Computed values

Mn2FeMoO6 (P1) by r²SCAN+U => max. atomic moment 4.09 μ_B, magnetization 0.42 T, energy change from FM to the most stable non-FM ordering -80 meV per magnetic atom [expt.: Mn2FeMoO6 (R3): ordered moment 3.8 μB (for Mn, 10 K, powder neutron diffraction)]
sodium calcium tungsten nitride Na₃CaW₄N₈ (R3m, No. 160) by r²SCAN (remark: the magnetic order is undecided) => max. atomic moment 0.11 μ_B, magnetization 0.06 T, absolute spin polarisation at the Fermi level 49 %, energy change from FM to the most stable non-FM ordering 3 meV per magnetic atom
CuO (P42/mmc) by r²SCAN+U => max. atomic moment 0.64 μ_B, magnetization 0.00 T, energy change from FM to the most stable non-FM ordering -25 meV per magnetic atom [expt.: CuO (C2/c): ordered moment 0.65 μB (for Cu)]
barium vanadium oxide BaV₁₀O₁₇ (C2/c, No. 15) by r²SCAN+U (remark: the magnetic order is undecided) => max. atomic moment 1.48 μ_B, magnetization 0.38 T, energy change from FM to the most stable non-FM ordering -19 meV per magnetic atom
scandium silicide Sc₅Si₃ (I4/mcm, No. 140) by r²SCAN => max. atomic moment 0.13 μ_B, magnetization 0.08 T, absolute spin polarisation at the Fermi level 60 %, energy change from FM to the most stable non-FM ordering 6.4 meV per magnetic atom
calcium copper nickel telluride CaCuNiTe₃ (Cmcm, No. 63) by r²SCAN => max. atomic moment 0.96 μ_B, magnetization 0.00 T, absolute spin polarisation at the Fermi level 0.00 %, energy change from FM to the most stable non-FM ordering -71 meV per magnetic atom
Ba₅CuC₂O₂ (Pm, No. 6) by r²SCAN (remark: the magnetic order is undecided) => max. atomic moment 0.04 μ_B, magnetization 0.02 T, absolute spin polarisation at the Fermi level 14 %
SrMn2Ge (C2/m) by r²SCAN => max. atomic moment 3.87 μ_B, magnetization 0.00 T, absolute spin polarisation at the Fermi level 0.00 %, energy change from FM to the most stable non-FM ordering -229 meV per magnetic atom
manganese iron hafnium nitride MnFeHfN₃ (Pmn2₁, No. 31) by r²SCAN => max. atomic moment 3.64 μ_B, magnetization 0.00 T
gadolinium gallium oxide GdGaO₂ (Pmc2₁, No. 26) by r²SCAN (remark: the magnetic order is undecided) => max. atomic moment 6.86 μ_B, magnetization 0.45 T, absolute spin polarisation at the Fermi level 1 %, energy change from FM to the most stable non-FM ordering -3 meV per magnetic atom
cobalt nickel boride Co₄NiB (Cmcm, No. 63) by r²SCAN (remark: the magnetic order is undecided) => max. atomic moment 2.11 μ_B, magnetization 1.49 T, absolute spin polarisation at the Fermi level 52 %, energy change from FM to the most stable non-FM ordering 0.0 meV per magnetic atom
Mn₆C₂N (I4₁/amd, No. 141) by r²SCAN+rVV10 => max. atomic moment 3.01 μ_B, magnetization 0.00 T, absolute spin polarisation at the Fermi level 0.00 %, energy change from FM to the most stable non-FM ordering -86 meV per magnetic atom
ZrV2O6 (P21/c) by r²SCAN+U => max. atomic moment 0.79 μ_B, magnetization 0.25 T, energy change from FM to the most stable non-FM ordering 1 meV per magnetic atom
MnCrOF₂ (P1̄, No. 2) by r²SCAN+U => max. atomic moment 4.09 μ_B, magnetization 0.00 T, energy change from FM to the most stable non-FM ordering -43 meV per magnetic atom
Cr₂Sn intermetallic (P4/nmm, No. 129) by r²SCAN+rVV10 => max. atomic moment 3.02 μ_B, magnetization 0.00 T, absolute spin polarisation at the Fermi level 0.00 %
Ru₂O₂(SO₄) (P4₂/mbc, No. 135) by r²SCAN+rVV10 => max. atomic moment 0.88 μ_B, magnetization 0.00 T, energy change from FM to the most stable non-FM ordering -103 meV per magnetic atom
MnInF3 (Pm-3m) by r²SCAN+U => max. atomic moment 4.25 μ_B, magnetization 0.00 T, energy change from FM to the most stable non-FM ordering -26 meV per magnetic atom
Fe₂(SeO₃)₃ (P1, No. 1) by r²SCAN+U+rVV10 => max. atomic moment 3.90 μ_B, magnetization 0.00 T, energy change from FM to the most stable non-FM ordering -20.5 meV per magnetic atom
ScCoNiSn intermetallic (F4̄3m, No. 216) by PBEsol (remark: the magnetic order is undecided) => max. atomic moment 0.47 μ_B, magnetization 0.00 T, absolute spin polarisation at the Fermi level 0.00 %, energy change from FM to the most stable non-FM ordering -1 meV per magnetic atom
BeMnF6 (Imm2) by r²SCAN => max. atomic moment 2.32 μ_B, magnetization 0.00 T, energy change from FM to the most stable non-FM ordering -2 meV per magnetic atom
Mn4O5(OH)3 (P-1) by r²SCAN+U (remark: the magnetic order is undecided) => max. atomic moment 3.31 μ_B, magnetization 0.00 T, energy change from FM to the most stable non-FM ordering -15.4 meV per magnetic atom
alpha-Fe2O3 (R-3c) by r²SCAN+U => max. atomic moment 3.89 μ_B, magnetization 0.00 T, energy change from FM to the most stable non-FM ordering -253.8 meV per magnetic atom [expt.: ordered moment 5 μB (α, corundum, for Fe, approximate, neutron diffraction), saturation magnetisation 0.00314 T (α (hematite, corundum type), weak moment of canted antiferromagnet)]
YCrO4 (I41/amd) by r²SCAN+U => max. atomic moment 0.80 μ_B, magnetization 0.15 T, energy change from FM to the most stable non-FM ordering 5 meV per magnetic atom
BiNbReO6 (P21) by HSE06 => max. atomic moment 1.37 μ_B, magnetization 0.00 T, energy change from FM to the most stable non-FM ordering -46 meV per magnetic atom